First-principles data

Q: What does HSE06 give for Zr4RhGa (I422)?
A: The average DOS within approximately ±0.2 eV of the Fermi level is 0.592 states/eV per atom.

Q: What does SevenNet-0+D3(BJ) (machine-learned potential) give for LiAlTe2O8 (C2/m)?
A: The ΔE_f is -1.50 eV atom⁻¹.

Q: What does r²SCAN+SOC give for Co2PdSn4 (R-3m) (+1.5% biaxial strain in the (0001) plane)?
A: The average volume per atom is 19.1 Å³ per atom.

Task: estimate the r2SCAN result for ordered Mg0.5Zn0.5S (I4_1/amd).
Answer: average volume per atom 16.9 Å³ per atom

Task: estimate the r2SCAN result for Ta3W6NbCo2 (Immm).
Answer: ΔE_f 0.04 eV atom⁻¹

Task: estimate the r²SCAN+rVV10 result for Sr2CuO3 (Immm) (-2% uniaxial strain along [001]).
Answer: average DOS within approximately ±0.2 eV of the Fermi level 0.109 states/eV per atom, strain energy per atom 3.697 meV/atom and stress along the uniaxial loading direction (positive for tension) -4.266 GPa

Q: What does r²SCAN+rVV10 give for Sn3TeSe5 (R3) (+1.5% biaxial strain in the (0001) plane)?
A: The average volume per atom is 27.8 Å³ per atom.

Q: What does HSE06 give for ZrCoNiZn (F-43m) (remark: without LO-TO splitting)?
A: The top zone-centre optical mode is 233 cm⁻¹.

Task: estimate the r2SCAN result for Ca2AgInTe4 (I-42m) (remark: doubtful).
Answer: hole effective mass (harmonic mean over directions) 1.895 m₀

Task: estimate the r2SCAN result for half-Heusler LuNiSb (F-43m) (at 12 GPa).
Answer: lowest ω_opt(Γ) (< 0 if imaginary) 185.8 cm⁻¹, Tr(κ_L)/3 at 300 K 20.75 W m-1 K-1 and average κ_L at 300 K (isotopically pure) 21.12 W m-1 K-1
Experiment gives LuNiSb (F-43m) at ambient pressure a thermal conductivity of 5.9 W/(m K) (polycrystal, 300 K, less the electrons' part, laser flash).

Q: What does r²SCAN+rVV10+SOC give for Ti2TaMoNb2C6 (C2) (-1.5% biaxial strain in the (001) plane, other dimensions held)?
A: The average DOS within approximately ±0.4 eV of the Fermi level is 0.312 states/eV per atom, the strain energy per atom is 11.62 meV/atom and the mean in-plane stress (negative in compression) is -12.07 GPa.

Q: What does r2SCAN give for CaCuIn2 (Cmcm) (at 0.5 GPa)?
A: The average volume per atom is 21.9 Å³ per atom.
When CaCuIn2 (Cmcm) at ambient pressure is measured, the volume is 22.09 Å³/atom (diffraction).

Q: What does PBEsol give for 4H-silver (P6_3/mmc)?
A: The lowest ω_opt(Γ) (< 0 if imaginary) is 53.23 cm⁻¹.

Q: What does r2SCAN give for NiGaAs (P4/nmm)?
A: The average DOS within approximately ±0.2 eV of the Fermi level is 0.380 states/eV per atom, the direction-averaged Drude plasma frequency is 4.454 eV, the intraband plasma frequency ω_p (E ∥ ab) is 4.472 eV, the ω_p ∥ c is 4.417 eV, the direction-averaged resistivity scaling figure of merit (ρ_0λ) is 13.59 10⁻¹⁶ Ω m² and the basal-plane ρλ is 13.76 10⁻¹⁶ Ω m².

Task: estimate the HSE06 result for In4Ga3P7 (R3m).
Answer: calculated lowest direct bandgap 1.502 eV

Task: estimate the r2SCAN result for Be3CdS3Se (R3m).
Answer: effective mass of electrons 0.40 m₀

Q: What does r²SCAN+SOC give for InGeTe2 (R-3m) (-0.5% uniaxial strain along [1-100])?
A: The average DOS within approximately ±0.2 eV of the Fermi level is 0.383 states/eV per atom, the average Fermi velocity is 7.618 10⁵ m/s, the strain energy per atom is 0.101 meV/atom and the stress along the uniaxial loading direction (positive for tension) is -0.252 GPa.

Task: estimate the r2SCAN result for Cu2CrAlO4 (C2/m) (remark: doubtful).
Answer: hole effective mass (harmonic mean over directions) 1.604 m₀

Task: estimate the r2SCAN result for NbSiAs (P4/nmm) (-3% biaxial strain in the (110) plane).
Answer: unit cell dimension a 3.473 Å, c lattice constant 7.684 Å, density 7.025 g cm⁻³, mean nearest-neighbour (NN) spacing 2.539 Å, distance from niobium to the closest atom in its first coordination shell 2.608 Å and maximum first-shell Nb–neighbour separation r_max 2.741 Å
Experiment gives unstrained NbSiAs (P4/nmm) a = 3.491, c = 7.899 Å (diffraction).

Task: estimate the TM result for yttrium dialuminide (P6/mmm).
Answer: ΔE_f -0.51 eV atom⁻¹
Experiment gives YAl2 (Fd-3m) a formation enthalpy of -160 kJ/mol (give or take 0.026, at 298 K, by high-temperature Calvet calorimetry).

Task: estimate the vdW-DF3-opt2 result for CuMg3Zn2 (Amm2) (on the lattice of AgMg3Zn2).
Answer: average DOS within approximately ±0.2 eV of the Fermi level 0.288 states/eV per atom

Task: estimate the r²SCAN+D3(BJ) result for beta-copper aluminum oxide (remark: doubtful: it includes the strain energy of another functional's geometry).
Answer: ΔE_f -2.14 eV atom⁻¹

Task: estimate the HSE06 result for MgScAuCu (F-43m).
Answer: lowest ω_opt(Γ) (< 0 if imaginary) 76.83 cm⁻¹

Q: What does ωB97X give for CsKMg2As2 (P4mm)?
A: The calculated electronic band gap is 5.39 eV.

Task: estimate the PET-OMAD-S (machine-learned potential) result for Mg2SnSiN4 (I-4) (remark: without LO-TO splitting).
Answer: top zone-centre optical mode 754 cm⁻¹

Task: estimate the PBEsol result for CdZn2S3 (I-4m2) (+2.25% biaxial strain in the (001) plane, other dimensions held).
Answer: hole effective mass (harmonic mean over directions) 0.336 m₀, strain energy per atom 9.098 meV/atom and mean in-plane stress (negative in compression) 3.154 GPa

Task: estimate the PBEsol result for MgIn3 (Pm-3m).
Answer: calculated electronic band gap 0.00 eV

Task: estimate the MS0 result for Be5Pt (F-43m) (-2.4% biaxial strain in the (001) plane).
Answer: average volume per atom 8.4 Å³ per atom

Q: What does PBEsol give for LaNiSn (P4/nmm) (remark: without LO-TO splitting)?
A: The top zone-centre optical mode is 202 cm⁻¹.

Task: estimate the HSE06 result for Ba3Lu4O9 (R3) (+2.4% biaxial strain in the (10-10) plane).
Answer: calculated electronic band gap 4.86 eV
When unstrained Ba3Lu4O9 (R3) is measured, the band gap is 5.64 eV (powder, diffuse reflectance).

Q: What does PBEsol give for Na2GaAlO4 (I-4)?
A: The C33 is 69.62 GPa, the C44 is 58.41 GPa, the polycrystalline Poisson's ratio ν (Hill average) is 0.301, the polycrystalline P-wave velocity is 5.993 km/s, the isotropic aggregate V_S is 3.196 km/s and the Debye temperature from elastic wave velocities is 456.8 K.

Q: What does HISS give for LiHg2TlS4 (I-42m)?
A: The average volume per atom is 24.3 Å³ per atom.